{"compound": "rhombohedral Ge5Si4C", "space_group": "R3m, rhombohedral", "system": "(11-20) facet, 7.6-Å-thick slab", "method": "DFT (PBEsol)", "surface energy per unit area [J/m2]": 0.9}
{"compound": "Ba2Mg4AgAuSi2", "space_group": "Amm2", "method": "DFT-LDA", "heat of formation [eV atom⁻¹]": -0.5}
{"compound": "tetragonal potassium manganese trichloride (KMnCl3)", "space_group": "P4/mbm, tetragonal", "system": "(100) facet, 6.9-Å-thick slab", "method": "BLYP", "remark": "not the ground state", "CBM depth below vacuum [eV]": 3.4}
{"compound": "tetragonal ordered Sn0.5Ge0.5Si2N4", "space_group": "I-4, tetragonal", "system": "Va_Sn^{0}, 56-atom cell, chemical potentials of the pure elements", "method": "WC", "remark": "doubtful: it includes the strain energy of another functional's geometry", "E_form [eV]": 7.1}
{"compound": "Ag2HgSnSe2Te2", "space_group": "Fmm2", "method": "OFR2", "density of states within about 0.4 eV of the Fermi energy [states/eV per atom]": 0.156}
{"compound": "monoclinic PtPd3Te4Se4", "space_group": "Cm, monoclinic", "method": "rev-vdW-DF2", "density of states within about 0.4 eV of the Fermi energy [states/eV per atom]": 0.444, "energy relative to the composition-weighted average of PtPd3Te8 and PtPd3Se8 in their C2/m forms [meV/atom]": 2.747}
{"compound": "orthorhombic CsRbGeCl3Br", "space_group": "Amm2, orthorhombic", "method": "HSE06 hybrid DFT", "average distance from Rb to its 9 nearest neighbors [Å]": 3.642}
{"compound": "triclinic Pt8PdCu2", "space_group": "P-1, triclinic", "system": "B_i^{0}, 33-atom simulation cell", "method": "r2SCAN meta-GGA", "density of states within about 0.4 eV of the Fermi energy [states/eV per atom]": 0.997}
{"compound": "orthorhombic Ti3PdAl2", "space_group": "Cmmm, orthorhombic", "system": "(100) facet, 7.6-Å-thick slab", "method": "r2SCAN meta-GGA", "average nearest-neighbor distance ⟨d_NN⟩ [Å]": 2.668, "film thickness t from the outermost nuclear positions [Å]": 5.740, "min. internuclear distance [Å]": 2.564}
{"compound": "ZrHf2Se", "space_group": "Cmcm", "method": "PET-OMat-S (machine-learned potential)", "Debye temperature Θ_D from the average sound velocity [K]": 255.7}
{"compound": "cubic HfZrRuRh", "space_group": "F-43m, cubic", "system": "Zr_Hf^{0}, 32-atom cell, chemical potentials of the pure elements", "method": "r2SCAN meta-GGA", "E_form [eV]": 0.2}
{"compound": "cubic PuRu", "space_group": "Pm-3m, cubic", "system": "(110) facet, 9.4-Å-thick slab", "method": "DFT (PBEsol)", "remark": "doubtful", "density of states within about 0.2 eV of the Fermi energy [states/eV per atom]": 2.796, "electron spin polarization in an energy window around E_F [%]": 74.31, "largest atomic spin magnetic moment [μ_B]": 5.109}
{"compound": "tetragonal RbNaSe", "space_group": "P4/nmm, tetragonal", "system": "(100) facet, 7.2-Å-thick slab", "method": "r2SCAN meta-GGA", "surface energy per unit area [J/m2]": 0.4}
{"compound": "Ta5Cu4Ge4", "space_group": "I4/m", "system": "(101) surface, 10.3 Å film", "method": "DFT (PBEsol)", "calculated energy band gap [eV]": 0.0}
{"compound": "K2AuBi", "space_group": "Cmcm", "method": "HSE06 hybrid DFT", "calculated largest eigenvalue gap in the neighborhood of the Fermi level [eV]": 1.442, "calculated energy separation between the highest filled and lowest empty states [eV]": 1.442}
{"compound": "BaBi2O6", "space_group": "Fddd", "system": "(010) surface, 8.1 Å film", "method": "DFT (PBEsol)", "CBM depth below vacuum [eV]": 5.2}
{"compound": "W2TiMoS8", "space_group": "P3m1", "system": "neutral S vacancy (site 6 of 8), 48-atom cell", "method": "r2SCAN+D3(BJ)", "average displacement of first-nearest-neighbor atoms away from the defect site [Å]": -0.039, "largest host-atom relaxation distance [Å]": 0.044}
{"compound": "Sr2SnO4", "space_group": "Cmce", "system": "Cd substituting for Sn, 1 in 4", "method": "HSE06 hybrid DFT", "calculated largest eigenvalue gap in the neighborhood of the Fermi level [eV]": 2.852, "calculated energy separation between the highest filled and lowest empty states [eV]": 0.530, "total spin magnetic moment of the cell [μ_B]": 2, "largest atomic spin magnetic moment [μ_B]": 0.330, "experimental value": "undoped Sr2SnO4 (Cmce): optical gap = 4.6 eV (roughly, at an unstated temperature, by optical absorption)"}
{"compound": "cubic V4SiSe8", "space_group": "F-43m, cubic", "method": "PET-OMat-S (machine-learned potential)", "volume per atom [A^3/atom]": 20}
{"compound": "hexagonal LaPdNi3B", "space_group": "P6/mmm, hexagonal", "system": "Va_La^{0} (6-fold site), 36-atom simulation cell", "method": "DFT (PBEsol)", "density of states within about 0.4 eV of the Fermi energy [states/eV per atom]": 0.456}
{"compound": "orthorhombic GaBiO4", "space_group": "Cmmm, orthorhombic", "system": "(100) facet, 9.9-Å-thick slab", "method": "HSE12", "CBM depth below vacuum [eV]": 7.7}
{"compound": "trigonal silver antimony ditelluride (AgSbTe2)", "space_group": "P-3m1, trigonal", "system": "Va_Te^{0} (next to 6 Sb), 36-atom cell, chemical potentials of the pure elements", "method": "BEEF-vdW", "remark": "doubtful: it includes the strain energy of another functional's geometry", "E_form [eV]": -0.7}
{"compound": "tetragonal BaLaSb", "space_group": "I4/mmm, tetragonal", "system": "Sn_Sb, 1/10 substitution", "method": "r2SCAN meta-GGA", "cell length a [Å]": 5.017, "c [Å]": 18.53, "average bond length at the dopant site (9 nearest neighbors) [Å]": 3.540, "volume change per atom [%]": 0.568}
{"compound": "triclinic TiSnPt2Se8", "space_group": "P-1, triclinic", "method": "r2SCAN meta-GGA", "density of states within about 0.4 eV of the Fermi energy [states/eV per atom]": 0.224}